Calculated properties

Calculations on EuZn2Sb2 in P-3m1 with r²SCAN yield a calculated band gap of 0.00 eV. In experiments on it, the band gap is 0.45 eV (295 K).

Calculations on silver bismuth sulfide in R-3m with HSE06 yield a calculated band gap of 1.09 eV. In experiments on AgBiS2 (phase not stated), the band gap is 0.9 eV (reflectivity).

With HSE06, we obtain for potassium trichloride in P2/m a calculated band gap of 3.18 eV.

Calculations on beryllium arsenide in I-42d with HSE06 yield a calculated band gap of 1.12 eV.